Calculated properties

## TaNi₂Cu (space group I4/mmm, no. 139)
r2SCAN results
modulus of rigidity (G): 76 GPa
Young modulus: 204 GPa

## LiCrTiO4 (space group P4122)
r2SCAN+U results
volume: 10.3 Å^3/atom

## Fe₄GeBAs (space group P4/mbm, no. 127)
r2SCAN results
modulus of rigidity (G): 67 GPa
Young modulus: 168 GPa

## matlockite-type PbBrF
r2SCAN+rVV10 results
volume: 21.9 Å^3/atom
observed: volume 22.10 Å³/atom (diffraction)

## La₅Ni₆MoN₁₈ (space group Cm, no. 8)
r2SCAN results
volume: 15.8 Å^3/atom

## NaNbO₂ (space group P6₃/mmc, no. 194)
G0W0 with spin-orbit coupling results
calculated energy band gap: 2.33 eV

## Sr₁₃Bi₆O₄ (space group P4mm, no. 99)
r2SCAN results
formation energy: -1.80 eV atom⁻¹

## Ni₄Ga₃Sn₂ (space group I4/mmm, no. 139)
PBEsol results
net magnetization: 0.00 μB/atom